DFT results

With r2SCAN+D3(BJ), we obtain for H12CuSnN2O6 (P-1) a calculated E_gap of 1.6 eV.
With DFT (LDA), we obtain for a sheet of MoS2 (+2% uniaxial strain along a shortest lattice vector) a calculated E_gap of 1.4 eV.
With DFT (LDA), we obtain for Zr2Ru3N5 (R-3m) a mass density of 9.215 g/cm³, an average nearest-neighbor distance of 2.139 Å, a length of lattice vector a of 3.245 Å, a c of 32.95 Å and an average nearest-neighbor distance at the 6-coordinate Ru site of 2.128 Å.
Calculations on MoFe (Cmme) (+2% uniaxial strain along [100]) with DFT-PBEsol yield a d_max from Mo to its first coordination shell of 3.165 Å and a strain averaged over the two transverse directions of -0.744 %.
Calculations on alpha-Co (+1.6% biaxial strain in the (0001) plane) with DFT-r2SCAN (remark: without LO-TO splitting) yield a highest optical phonon frequency at Γ of 117 1/cm.
Calculations on Hg3SSeTe (P3m1) with DFT-r2SCAN yield a second-order elastic constant C44 of 11.49 GPa, a ν (Hill average) of 0.369, a longitudinal acoustic velocity (polycrystalline average) of 2.917 km/s, an isotropic aggregate V_S of 1.327 km/s and an elastic-constant Debye temperature T_D of 143.0 K.
With DFT-PBE, we obtain for PbCd5S6 (Cm) an enthalpy of formation of -0.6 eV atom⁻¹.
With GFN1-xTB (tight binding), we obtain for SnGe3 (R3m) (-0.5% biaxial strain in the (0001) plane) an elastic strain energy of 0.487 meV/atom and a mean in-plane stress σ_∥ (positive = tensile) of -0.571 GPa.
Calculations on Ti6CN5 (C2/m) (+1.5% biaxial strain in the (001) plane) with DFT-PBEsol yield an electronic DOS in a window of about ±0.4 eV centered on the Fermi energy of 0.396 states/eV per atom.
Calculations on InNa3 (I4/mmm) with DFT-PBEsol yield a mean atomic volume of 29 Å3/atom.
With PET-OMAD-S (machine-learned potential), we obtain for Mo7Ti (P2/m) a bulk modulus K of 238 GPa.
With r2SCAN+D4, we obtain for Al4Te2SeS (P3m1) (at 4 GPa) a lowest optical phonon frequency at Γ (imaginary shown as negative) of 35.12 1/cm.
Calculations on NbRu (P4/mmm) (+1% uniaxial strain along [110], other dimensions held) with WC yield a calculated E_gap of 0.0 eV.
Calculations on Ag3Fe (Fm-3m) with DFT-PBE yield a total magnetic moment per atom of 0.8 μB/atom.
With PET-OMat-S (machine-learned potential), we obtain for zinc blende BiIn a mean atomic volume of 40 Å3/atom. In the lab, BiIn (P4/nmm) shows a volume of 29.88 Å³/atom (diffraction).
With DFT-PBEsol, we obtain for LiAg2F6 (P321) an enthalpy of formation of -1.5 eV atom⁻¹.
With DFT-PBEsol, we obtain for MoRe3O12 (Cmmm) (remark: doubtful: it includes the strain energy of another functional's geometry) an enthalpy of formation of -1.8 eV atom⁻¹.
Calculations on Ti2Sn3O10 (P-421m) with DFT-PBE yield an effective mass of electrons of 0.38 m₀.
Calculations on Si2CSn (Pmm2) (at 3 GPa) with DFT-PBE yield a d_max from C to its first coordination shell of 1.901 Å and a relative volume change of -2.894 %.
With vdW-DF-cx, we obtain for V2TiHfO8 (C222) (remark: doubtful) an electronic DOS in a window of about ±0.4 eV centered on the Fermi energy of 0.425 states/eV per atom and an electron spin polarization in an energy window around E_F of 89.61 %.
Calculations on PbZrCO (P3m1) with DFT (LDA) (remark: doubtful: the gap is so narrow that the bands may be inverted) yield an effective mass of electrons of 0.62 m₀.
Calculations on ordered AgCl0.8Br0.2 (C2/m) (-3% biaxial strain in the (001) plane) with MACE-MPA-0 (machine-learned potential) yield an elastic strain energy of 4.075 meV/atom and a mean in-plane stress σ_∥ (positive = tensile) of -0.971 GPa.
Calculations on In2Ag2PF (P4mm) (at 10 GPa) with DFT (LDA) yield a calculated E_gap of 0.0 eV.
With SevenNet-0 (machine-learned potential), we obtain for Cd3PbTe4 (R3m) a second-order elastic constant C44 of 5.51 GPa, a ν (Hill average) of 0.389, a longitudinal acoustic velocity (polycrystalline average) of 2.719 km/s, an isotropic aggregate V_S of 1.159 km/s and an elastic-constant Debye temperature T_D of 115.2 K.
With DFT-HSE06, we obtain for BiPtLa (F-43m) (on the lattice of DyPtBi) a calculated E_gap of 0.5 eV.
With DFT-PBEsol, we obtain for WSe3 (P4/nmm) (remark: doubtful) an electronic DOS in a window of about ±0.2 eV centered on the Fermi energy of 0.244 states/eV per atom.
With DFT-PBEsol, we obtain for cubic perovskite ZrBaO3 (remark: without LO-TO splitting) a highest optical phonon frequency at Γ of 508 1/cm. In experiments on it, the highest zone-centre phonon is 516 cm⁻¹ (cubic perovskite, single crystal, infrared reflectivity with Kramers-Kronig analysis).
With PET-MAD-S 1.6+D3(BJ) (machine-learned potential), we obtain for a sheet of GeNBr an average in-plane Young's modulus of the sheet of 172.1 N/m.
Calculations on elpasolite LaLiCs2Cl6 with DFT-HSE06 yield a calculated E_gap of 6.3 eV.
With SevenNet-0 (machine-learned potential), we obtain for V3TiO8 (P2/m) (-0.5% biaxial strain in the (001) plane) an elastic strain energy of 0.350 meV/atom and a mean in-plane stress σ_∥ (positive = tensile) of -1.044 GPa.
With DFT-PBE, we obtain for wurtzite GaN (+1% uniaxial strain along [11-20]) a direction-averaged hole mass m_h (harmonic mean) of 0.416 m₀, an elastic strain energy of 0.971 meV/atom and a uniaxial normal stress (compression negative) of 2.719 GPa. Measurements on unstrained GaN (hexagonal, P63mc) find a hole mass of 0.6 m_e (298 K).
With rev-vdW-DF2, we obtain for SnMgO2 (P4/nmm) an enthalpy of formation of -2.0 eV atom⁻¹.